First-principles data

According to DFT (PBE), Cr3S4-type Fe₃Se₄ (ferromagnetic (010) planes stacked antiferromagnetically) has a net magnetization of 0.0 μ_B/atom. Measurements on Fe3Se4 (C2/m) find a saturation moment per atom of 0.1671 μB (powder, experimental value quoted from Tewari 2020).